DFT results

In experiments on TaS2 (P-3m1), the density is 7.1 g/cm³ (1s, pycnometry) and a = 3.36, c = 5.9 Å (1T, 298 K, powder X-ray diffraction). With PBE+D3(BJ), we obtain for 1T-tantalum(IV) sulfide a density of 7.342 g/cm³, a mean distance to the nearest neighbour of 2.466 Å, a lattice constant a of 3.327 Å, a lattice constant c of 5.782 Å and a shortest distance from Ta to another atom of 2.466 Å.

Calculations on bismuth(I) iodide [P63/mmc] with r²SCAN+D3(BJ) yield a density of 6.016 g/cm³, a mean distance to the nearest neighbour of 3.170 Å, a lattice constant a of 5.811 Å, a lattice constant c of 6.341 Å and a shortest distance from Bi to another atom of 3.170 Å.

With DFT (PBEsol), we obtain for PbCaO2 [P-6m2] a density of 7.530 g/cm³, a mean distance to the nearest neighbour of 2.451 Å, a lattice constant a of 3.415 Å, a lattice constant c of 6.097 Å and a mean distance from the Pb site to its 6 nearest neighbours of 2.583 Å.

Calculations on LuIn2Al [P4/mmm] with DFT (PBEsol) yield a density of 8.361 g/cm³, a mean distance to the nearest neighbour of 3.107 Å, a lattice constant a of 4.394 Å, a lattice constant c of 4.439 Å and a mean distance from the Al site to its 12 nearest neighbours of 3.118 Å.

In the lab, Al3Pd2 (P-3m1) shows a density of 6.132 g/cm³ (X-ray) and a = 4.21, c = 5.15 Å. Calculations on δ-Al3Pd2 with DFT (PBEsol) yield a density of 6.183 g/cm³, a mean distance to the nearest neighbour of 2.532 Å, a lattice constant a of 4.200 Å, a lattice constant c of 5.164 Å and a mean distance from the Pd site to its 11 nearest neighbours of 2.678 Å.

Calculations on In5GaAs6 [P-4m2] with r2SCAN meta-GGA yield a density of 5.502 g/cm³, a mean distance to the nearest neighbour of 2.604 Å, a lattice constant a of 4.266 Å, a lattice constant c of 18.13 Å and a mean distance from the As site to its 4 nearest neighbours of 2.615 Å.

With DFT (PBE), we obtain for NbNiSi [P4/nmm] a density of 6.421 g/cm³ and a mean distance to the nearest neighbour of 2.440 Å.

With PBE+D3(BJ), we obtain for Bi4O3S3 [C2] a density of 7.845 g/cm³, a mean distance to the nearest neighbour of 2.373 Å, a lattice constant a of 11.82 Å, a lattice constant b of 3.774 Å, a lattice constant c of 10.96 Å and a β of the conventional cell of 122.0 °.

With DFT (PBEsol), we obtain for IrPtAl2 [P4/mmm] a density of 13.21 g/cm³, a mean distance to the nearest neighbour of 2.620 Å, a lattice constant a of 3.106 Å, a lattice constant c of 5.747 Å and a mean distance from the Ir site to its 8 nearest neighbours of 2.616 Å.

In the lab, Sc3BIn (Pm-3m) shows a = 4.56 Å (diffraction). With DFT (PBEsol), we obtain for antiperovskite Sc3BIn a density of 4.353 g/cm³, a mean distance to the nearest neighbour of 2.508 Å, a lattice constant a of 4.632 Å and a mean distance from the In site to its 12 nearest neighbours of 3.275 Å.

Calculations on NbBiO5 [Cc] with DFT (PBE) yield a density of 6.784 g/cm³, a mean distance to the nearest neighbour of 1.969 Å, a lattice constant a of 13.46 Å, a lattice constant b of 5.034 Å, a lattice constant c of 5.663 Å and a β of the conventional cell of 103.0 °.

Calculations on Ni4TiPbO8 [F-43m] with DFT (PBEsol) (remark: not the ground state) yield a density of 6.764 g/cm³, a mean distance to the nearest neighbour of 1.946 Å, a lattice constant a of 8.466 Å and a mean distance from the Pb site to its 4 nearest neighbours of 2.106 Å.

Calculations on Al2In2N3As [P3m1] with rev-vdW-DF2 yield a density of 5.197 g/cm³, a mean distance to the nearest neighbour of 2.095 Å, a lattice constant a of 3.525 Å, a lattice constant c of 11.89 Å and a mean distance from the In site to its 4 nearest neighbours of 2.176 Å.

With DFT (PBE), we obtain for YBi2 [Cmce] a density of 9.122 g/cm³, a mean distance to the nearest neighbour of 3.158 Å, a lattice constant a of 6.418 Å, a lattice constant b of 6.324 Å, a lattice constant c of 18.19 Å and a mean distance from the Y site to its 9 nearest neighbours of 3.363 Å.

With DFT (PBEsol), we obtain for NaLiTa2O6 [R32] a density of 7.178 g/cm³, a mean distance to the nearest neighbour of 2.020 Å, a lattice constant a of 5.356 Å, a lattice constant c of 13.62 Å and a mean distance from the Na site to its 12 nearest neighbours of 2.742 Å.

Calculations on In2GaAl4As7 [Imm2] with DFT (PBE) yield a density of 4.394 g/cm³, a mean distance to the nearest neighbour of 2.507 Å, a lattice constant a of 4.142 Å, a lattice constant b of 29.00 Å, a lattice constant c of 5.863 Å and a mean distance from the As site to its 4 nearest neighbours of 2.540 Å.

Calculations on ordered AlSb0.5As0.5 [P-4m2] with DFT (PBEsol) yield a density of 4.000 g/cm³, a mean distance to the nearest neighbour of 2.535 Å, a lattice constant a of 4.190 Å, a lattice constant c of 5.927 Å and a mean distance from the Sb site to its 4 nearest neighbours of 2.634 Å.

With DFT (PBE), we obtain for CeTi2Si2Sb [P4mm] a density of 5.556 g/cm³, a mean distance to the nearest neighbour of 2.750 Å, a lattice constant a of 3.992 Å, a lattice constant c of 7.760 Å and a mean distance from the Si site to its first shell of neighbours of 2.757 Å.

With DFT (PBEsol), we obtain for ordered MgS0.75Te0.25 [P3m1] a density of 2.675 g/cm³, a mean distance to the nearest neighbour of 2.482 Å, a lattice constant a of 4.131 Å, a lattice constant c of 13.49 Å and a mean distance from the Mg site to its 4 nearest neighbours of 2.536 Å.

Measurements on SnGeSb2Te5 (trigonal, P-3m1) find a density of 6.46 g/cm³ (X-ray density). With rev-vdW-DF2, we obtain for SnGeSb2Te5 [R3m] a density of 6.187 g/cm³, a mean distance to the nearest neighbour of 2.994 Å, a lattice constant a of 4.295 Å, a lattice constant c of 54.09 Å and a mean distance from the Sb site to its 6 nearest neighbours of 3.105 Å.

In the lab, unstrained KMgF3 (Pm-3m) shows a density of 3.2 g/cm³. With DFT (PBE), we obtain for cubic perovskite potassium magnesium trifluoride (under biaxial strain of -0.5% in the (110) plane) a density of 3.040 g/cm³, a mean distance to the nearest neighbour of 2.183 Å, a shortest distance from Mg to its first shell of neighbours of 2.013 Å, a longest distance from Mg to its first shell of neighbours of 2.021 Å and a strain normal to the (110) plane of 0.305 %.

Calculations on Na2MnO3 [C2/m] with DFT (PBE) (remark: not the ground state) yield a density of 3.852 g/cm³, a mean distance to the nearest neighbour of 2.056 Å, a lattice constant a of 5.247 Å, a lattice constant b of 9.097 Å, a lattice constant c of 5.675 Å and a β of the conventional cell of 108.6 °.

Experimentally, Pd5Mg3 (Pbam) has a = 5.427, b = 10.588, c = 4.13 Å (powder X-ray diffraction, on the paper's own axes). With DFT (PBE), we obtain for Pd5Mg3 [Pbam] a density of 7.933 g/cm³, a mean distance to the nearest neighbour of 2.683 Å, a lattice constant a of 5.517 Å, a lattice constant b of 10.77 Å, a lattice constant c of 4.264 Å and a mean distance from the Mg site to its 12 nearest neighbours of 2.848 Å.

Calculations on AuAsO2 [P4mm] with DFT (PBE) yield a density of 8.736 g/cm³, a mean distance to the nearest neighbour of 2.085 Å, a lattice constant a of 3.549 Å and a mean distance from the As site to its 4 nearest neighbours of 1.968 Å.